Computed values

crystal & symmetry & case & method & remark & result & measured \\
\hline
KBiS2 & R-3m & - & GGA-PBEsol & - & enthalpy of formation -0.8 eV/atom & - \\
rock-salt titanium monocarbide & Fm-3m, #225 & +2.4% (001) biaxial strain & MACE-MPA-0 (machine-learned potential) & - & volume per atom 11 Å³ per atom & unstrained TiC (Fm-3m): volume = 10.13 Å³/atom (diffraction) \\
half-Heusler TiNiSb & - & - & optB88-vdW & - & DOS near E$_F$ (about ±0.2 eV) 1.265 states/eV per atom; average electron speed at the Fermi level 2.218 10⁵ m/s & - \\
scheelite-type calcium molybdate & - & - & GGA-PBEsol & - & elastic stiffness c44 33.00 GPa; Poisson's ratio ν$_H$ in the Hill approximation 0.306; longitudinal sound velocity v$_l$ (polycrystalline) 5.498 km s⁻¹; S-wave velocity of the polycrystalline material 2.905 km s⁻¹; elastic-constant Debye temperature T$_D$ 413.4 K & C44 = 36.9 GPa (single crystal, 293 K), Poisson's ratio = 0.29, longitudinal speed of sound = 5.601 km/s (tetragonal, single crystal, 298 K, Hill average of single-crystal constants, adiabatic, ultrasonic pulse), transverse speed of sound = 3.066 km/s (tetragonal, single crystal, 298 K, Hill average of single-crystal constants, adiabatic, ultrasonic pulse), Debye temperature = 432.8 K (298 K, from elastic constants, Hill average from single-crystal elastic constants, ultrasonic pulse) \\
Li3Ga2 & R-3m & - & GGA-PBEsol & - & (ρλ)_c 17.99 10⁻¹⁶ Ω m² & - \\
ScAlN$_2$ & P4/mmm, #123 & - & PET-OMAD-S (machine-learned potential) & - & elastic stiffness c44 184.3 GPa; Poisson's ratio ν$_H$ in the Hill approximation 0.172; longitudinal sound velocity v$_l$ (polycrystalline) 10.24 km s⁻¹; S-wave velocity of the polycrystalline material 6.442 km s⁻¹; elastic-constant Debye temperature T$_D$ 982.8 K & - \\
Mg$_4$NiAg$_3$Sb$_4$ & P-43m, #215 & - & PET-OMAD-S (machine-learned potential) & - & S-wave velocity of the polycrystalline material 1.997 km s⁻¹; elastic-constant Debye temperature T$_D$ 240.4 K & - \\
perovskite KMgF3 & Pm-3m & - & GGA-PBEsol & - & volumetric mass density 3.152 g/cm³; avg. NN distance r$_{NN}$ 2.159 Å; lattice constant a 3.988 Å; average Mg-site bond length (6 nearest neighbors) 1.994 Å & density = 3.2 g/cm³, a = 3.989 Å (cubic perovskite) \\
lithium indium oxide (LiInO$_2$) & I4$_1$/amd, #141 & - & GGA-PBEsol & - & elastic stiffness c33 91.12 GPa; elastic stiffness c44 71.41 GPa; Poisson's ratio ν$_H$ in the Hill approximation 0.264; longitudinal sound velocity v$_l$ (polycrystalline) 5.510 km s⁻¹; S-wave velocity of the polycrystalline material 3.118 km s⁻¹; elastic-constant Debye temperature T$_D$ 466.7 K & - \\
PtRh & R-3m & - & GGA-PBEsol & - & DOS near E$_F$ (about ±0.2 eV) 1.659 states/eV per atom; average electron speed at the Fermi level 4.370 10⁵ m/s & - \\
wurtzite silicon carbide & - & +1.6% (11-20) biaxial strain & PBE+D4 & - & volume per atom 11 Å³ per atom & unstrained SiC (P63mc): volume = 10.34 Å³/atom (diffraction) \\
Hf$_2$N$_2$S & P-3m1, #164 & under 9 GPa & LDA & - & computed bandgap energy 0.8 eV & - \\
rhombohedral BTO & - & under uniaxial strain of -1.5% in the [0001] direction & GGA-PBEsol & - & mean lateral strain ε$_{lat}$ 0.208 % & - \\
CsCl-type IrAl & - & - & r²SCAN & without LO-TO splitting & top zone-centre optical mode 295 cm-1 & - \\
AgCuIn$_2$ & P3m1, #156 & - & GGA-PBEsol & - & DOS near E$_F$ (about ±0.2 eV) 0.348 states/eV per atom; elastic stiffness c11 74.55 GPa; elastic stiffness c12 64.18 GPa; elastic stiffness c13 62.72 GPa; elastic stiffness c33 119.3 GPa; elastic stiffness c44 -6.65 GPa & - \\
BAl$_2$As$_2$Sb & I-4m2, #119 & - & PET-OMAD-S+D3(BJ) (machine-learned potential) & - & softest optical mode frequency at q = 0 (negative if unstable) 62.63 cm-1 & - \\
B2 PdCu & Pm-3m & +1.2% biaxial strain in the (001) plane & GGA-PBEsol & - & (ρλ)_c 8.786 10⁻¹⁶ Ω m²; energy relative to the unstrained structure 1.201 meV/atom; average in-plane stress (σ$_{xx}$ + σ$_{yy}$)/2 (tensile > 0) 1.189 GPa & - \\
Sc$_3$InN$_4$ & I4/mmm, #139 & - & PET-OMAD-S (machine-learned potential) & - & volume per atom 12 Å³ per atom & - \\
ScPb$_3$Se$_4$ & Pm-3m, #221 & - & GGA-PBE & - & volume per atom 28 Å³ per atom & - \\
NbTi$_3$N$_4$ & Cmmm, #65 & - & GFN1-xTB (tight binding) & - & volume per atom 9 Å³ per atom & - \\
rock-salt zinc(II) oxide & Fm-3m, #225 & under 6 GPa & GGA-PBEsol & - & elastic stiffness c44 83.76 GPa; Poisson's ratio ν$_H$ in the Hill approximation 0.339; longitudinal sound velocity v$_l$ (polycrystalline) 6.674 km s⁻¹; S-wave velocity of the polycrystalline material 3.292 km s⁻¹; elastic-constant Debye temperature T$_D$ 520.1 K & ZnO (P63mc) at ambient pressure: Debye temperature = 419 K (298 K, from elastic constants, sound velocities); ZnO (hexagonal, P63mc) at ambient pressure: Poisson's ratio = 0.358 (293 K, polycrystal average from single-crystal data); ZnO (wurtzite, P63mc) at ambient pressure: transverse speed of sound = 2.833 km/s (single crystal, 293 K, Hill average from single-crystal constants, ultrasonic pulse); ZnO (zincite, P63mc) at ambient pressure: longitudinal speed of sound = 6.4 km/s \\
tetragonal silicon disulfide & I-42d, #122 & - & GGA-PBEsol & - & softest optical mode frequency at q = 0 (negative if unstable) 115.2 cm-1; average κ$_L$ at 300 K 10.20 W m-1 K-1; basal-plane (⊥ c) lattice thermal conductivity at T = 300 K 9.255 W m-1 K-1; c-axis lattice thermal conductivity at 300 K 12.10 W m-1 K-1; average κ$_L$ at 300 K (isotopically pure) 10.36 W m-1 K-1 & - \\
AlBAs$_2$ & P-4m2, #115 & - & PBEsol0 & - & computed lowest direct bandgap 2.019 eV & - \\
hexagonal lithium peroxide & - & - & PBE0@PBE & - & computed lowest direct bandgap 5.219 eV & optical gap = 3.0 eV (powder, 295 K, UV/Vis diffuse reflectance) \\
HfZrTi$_2$N$_4$ & P4/mmm, #123 & - & GGA-PBEsol & - & lattice constant a 3.109 Å; c-axis lattice parameter 8.760 Å; volumetric mass density 8.264 g/cm³; avg. NN distance r$_{NN}$ 2.181 Å & - \\
KLi3Br4 & Pm-3m & - & GGA-PBEsol & - & electron effective mass 0.36 mₑ & - \\
magnesium acetylide (MgC$_2$) & I4/mmm, #139 & - & PET-MAD-S 1.6 (machine-learned potential) & - & volume per atom 12 Å³ per atom & - \\
BAlN$_2$ & R3m, #160 & - & GGA-PBEsol & - & volumetric mass density 3.332 g/cm³; avg. NN distance r$_{NN}$ 1.642 Å; lattice constant a 2.847 Å; c-axis lattice parameter 14.02 Å; average B-site bond length (4 nearest neighbors) 1.674 Å & - \\
lutetium oxyfluoride (LuOF) & R-3m, #166 & - & MS2 & doubtful: it includes the strain energy of another functional's geometry & enthalpy of formation -3.9 eV/atom & - \\
TaRuAl$_2$ & I-4m2, #119 & - & r²SCAN & - & volumetric mass density 9.237 g/cm³; avg. NN distance r$_{NN}$ 2.764 Å; lattice constant a 3.953 Å; c-axis lattice parameter 7.729 Å; average Ta-site bond length (12 nearest neighbors) 2.775 Å & - \\
SnGeSSe & R3m, #160 & -1.5% (0001) biaxial strain & RPBE & - & volume per atom 26 Å³ per atom & - \\
SrAlSiH & P3m1 & - & PET-OMAD-S (machine-learned potential) & - & volume per atom 18 Å³ per atom & - \\